Sn2GeSi in I-42d, #122 by LDA => atomic volume 27.4 Å³/atom
Ag3Na2RbP2 in R-3m, #166 by PBEsol => elastic modulus C13 22.72 GPa, elastic modulus C33 59.70 GPa, elastic modulus C44 20.64 GPa, polycrystalline Poisson's ratio ν (Hill average) 0.290, longitudinal wave velocity of the polycrystalline aggregate 3.515 km s⁻¹, vt (polycrystal) 1.911 km s⁻¹
Ir3UB2 in P6/mmm, #191 by LDA => mean density of states in a window of roughly ±0.2 eV centred on EF 1.340 states/eV per atom, DOS spin polarization near EF 66.92 %, largest atomic spin magnetic moment 1.702 Bohr magnetons
double perovskite RuLa2LiO6 by r2SCAN => atomic volume 12.3 Å³/atom [observed: volume = 12.20 Å³/atom (diffraction)]
Zr4SiN5 in R-3m by r2SCAN => cell parameter a 3.106 Å, length of lattice vector c 40.40 Å, density 6.833 g/cm^3, average nearest-neighbor distance 2.180 Å, shortest N nearest-neighbour distance 2.044 Å, d_max from N to its first coordination shell 2.271 Å
Y8Te3 in C2/m, +2% biaxial strain in the (100) plane by PBEsol => mean density of states in a window of roughly ±0.4 eV centred on EF 1.103 states/eV per atom, energy relative to the unstrained structure 6.976 meV per atom, mean biaxial stress (tension positive) 1.900 GPa
Au2Hf in I4/mmm, #139, 9 GPa by r2SCAN => atomic volume 17.4 Å³/atom
TaHf in Pm-3m, #221, (001) biaxial strain, ε∥ = -2.25%, ε⊥ = 0 by HSEsol => mean density of states in a window of roughly ±0.2 eV centred on EF 1.482 states/eV per atom, average vF 5.147 10⁵ m/s, energy relative to the unstrained structure 17.46 meV per atom, mean biaxial stress (tension positive) -7.759 GPa
K3SeO4F in P-43m, #215, keeping the K3TeO4F lattice by HSE06 => average nearest-neighbor distance 2.183 Å, average of the 4 shortest interatomic distances from the Se site 1.649 Å
InNaCs2Cl6 in Fm-3m, #225 by PBEsol => bulk modulus 22 GPa
CsCl-type RuTi, uniaxially strained by -0.5% along [111] by TPSS => mean density of states in a window of roughly ±0.2 eV centred on EF 0.263 states/eV per atom, average vF 6.846 10⁵ m/s, energy relative to the unstrained structure 0.386 meV per atom, uniaxial stress (+ tensile, − compressive) -1.285 GPa
FeRuGa in P1 by HSE06 => net spin moment 1.11 μB/atom